DFT results

Task: estimate the PBEsol result for WGe2 (space group I4/mmm) (+2% biaxial strain in the (001) plane, other dimensions held) (remark: without LO-TO splitting).
Answer: highest zone-center phonon 262 cm-1

Task: estimate the PBEsol result for BaSr3Sn2S8 (space group C2).
Answer: calculated band gap 2.3 eV

Q: What does PBEsol give for HgZn3Se3Te (space group Pmm2)?
A: The bulk modulus is 57 GPa.

Q: What does PBEsol give for Rb2PtF4Cl2 (space group I4/mmm)?
A: The lowest optical phonon at the zone centre (negative if imaginary) is -50.25 cm⁻¹, the mean electronic relative permittivity is 2.773, the long-wavelength refractive index (mean over directions) is 1.665 and the birefringence (extraordinary less ordinary index) is 0.176.

Q: What does TM give for Mg2Y2AgAu3 (space group I4mm)?
A: The density of states within about 0.2 eV of the Fermi level is 0.528 states/eV per atom.

Q: What does r2SCAN+SOC give for Hf4AsN2S (space group P-6m2)?
A: The density of states within about 0.2 eV of the Fermi level is 0.354 states/eV per atom.

Q: What does PBEsol give for SrAu2 (space group Fd-3m) (remark: without LO-TO splitting)?
A: The highest zone-center phonon is 161 cm-1.

Task: estimate the PBE0 result for Cu2ZnSiO4 (space group C2/m).
Answer: lowest optical phonon at the zone centre (negative if imaginary) 113.2 cm⁻¹

Task: estimate the SevenNet-l3i5 (machine-learned potential) result for Ti4C2GeSn (space group P-6m2).
Answer: volume 14 Å³/atom

Task: estimate the r2SCAN result for CdCuZn2 (space group P4/mmm).
Answer: calculated band gap 0.0 eV

Q: What does HISS+SOC give for Hg2CdSTe2 (space group Cm) (in the Hg2ZnSTe2 lattice)?
A: The calculated band gap is 0.7 eV.

Task: estimate the PBEsol result for TiSi4C5 (space group Cm) (remark: without LO-TO splitting).
Answer: highest zone-center phonon 1059 cm-1

Q: What does r2SCAN give for cubic SrF2 (space group Fm-3m) (started as fluorite)?
A: The shear modulus (Hill average) is 35.31 GPa, the Young's modulus (Hill average) is 91.63 GPa, the elastic constant C11 is 127.7 GPa, the elastic constant C12 is 49.13 GPa, the elastic constant C44 is 32.88 GPa and the Poisson's ratio (Hill average) is 0.297.
When it is measured, the shear modulus is 34.91 GPa (fluorite, 295 K, Hill average of single-crystal constants, ultrasonic pulse), the Young's modulus is 90 GPa (cubic, polycrystal, 293 K), the C11 is 123.5 GPa (fluorite, single crystal, 300 K, ultrasonic), the C12 is 43.05 GPa (fluorite, single crystal, 300 K, ultrasonic), the C44 is 31.28 GPa (fluorite, single crystal, 300 K, ultrasonic) and the Poisson's ratio is 0.29 (cubic, polycrystal, 293 K).

Task: estimate the r2SCAN result for BeCd4Se3Te2 (space group Imm2) (at p = 1 GPa) (remark: without LO-TO splitting).
Answer: highest zone-center phonon 443 cm-1

Task: estimate the SOGGA result for MnRh2Al3 (space group P4/mmm).
Answer: magnetic moment 0.3 μB/atom

Q: What does MS2 give for ScInAl2N4 (space group P2/m)?
A: The hole mass (harmonic mean over directions) is 0.569 m_e.

Task: estimate the PET-OMat-S (machine-learned potential) result for Mo2Cr3Fe (space group R-3m) (at p = 8 GPa).
Answer: volume 12 Å³/atom

Q: What does HSE06 give for Zn2SnSe4 (space group I-4) (remark: without LO-TO splitting)?
A: The highest zone-center phonon is 247 cm-1.

Q: What does TM give for Ti3Mg5 (space group Pmmm)?
A: The density of states within about 0.2 eV of the Fermi level is 0.767 states/eV per atom, the spin polarisation near the Fermi level is 16.52 % and the largest spin moment on one atom is 0.745 μB.

Task: estimate the rVV10 result for HgGeS (space group P3m1) ((0001) in-plane biaxial strain of -2.4%) (remark: without LO-TO splitting).
Answer: highest zone-center phonon 358 cm-1

Task: estimate the TM result for Cu3S2 (space group R32) (remark: doubtful: the average over energy may be far from the value at the Fermi level itself, and can even change the other way).
Answer: density of states within about 0.2 eV of the Fermi level 0.963 states/eV per atom

Task: estimate the PET-OMat-S (machine-learned potential) result for PtNi2Ge3 (space group P4/mmm).
Answer: formation energy -0.1 eV/atom

Q: What does LDA give for α-Ti (space group P63/mmc) (sheared by +3% between the [11-20] and [1-100] axes)?
A: The calculated band gap is 0.0 eV.
Experimentally, unstrained Ti (P63/mmc) has a band gap of 0 eV (a metal, no gap).

Q: What does PBEsol give for Pb2HgZn3Te6 (space group P3m1)?
A: The hole mass (harmonic mean over directions) is 0.217 m_e.

Q: What does r2SCAN+D3(BJ) give for Zr2PbGeS6Se2 (space group Cm) (+1% equibiaxial strain in (100), other strain components zero)?
A: The energy relative to the unstrained cell is 1.438 meV/atom and the mean in-plane stress, positive in tension is 0.963 GPa.

Task: estimate the HSE06 result for Ti4GaO2S (space group P-6m2).
Answer: calculated band gap 0.0 eV

Q: What does HSE06 give for Mg2Hg2SSe3 (space group P3m1)?
A: The volume is 27 Å³/atom.

Q: What does PET-OMAD-S (machine-learned potential) give for half-Heusler NbIrSn (remark: without LO-TO splitting)?
A: The highest zone-center phonon is 193 cm-1.

Task: estimate the HSE06 result for NaBrF2 (space group P63/mmc).
Answer: calculated smallest direct gap 3.180 eV

Task: estimate the LDA result for Ti2Nb3CN4 (space group P-6m2) (remark: doubtful: it includes the strain energy of another functional's geometry).
Answer: formation energy -1.5 eV/atom

Task: estimate the PBEsol result for BaCaAu2 (space group P4/mmm).
Answer: resistivity times mean free path, ρλ (in the basal plane) 13.58 10⁻¹⁶ Ω m², resistivity times mean free path, ρλ (along c) 14.40 10⁻¹⁶ Ω m², Poisson's ratio (Hill average) 0.324, longitudinal speed of sound in a polycrystal 2.796 km/s, transverse speed of sound in a polycrystal 1.428 km/s and elastic Debye temperature 160.2 K

Task: estimate the rev-vdW-DF2 result for Al2SeS (space group Cm).
Answer: lowest optical phonon at the zone centre (negative if imaginary) 138.1 cm⁻¹